DFT results

orthorhombic NiGe (Pnma) (-0.8% biaxial strain in the (010) plane) was studied in DFT (r2SCAN), where its mean atomic volume equals 13.2 Å³ per atom. When unstrained NiGe (Pnma) is measured, the volume is 13.40 Å³/atom (diffraction).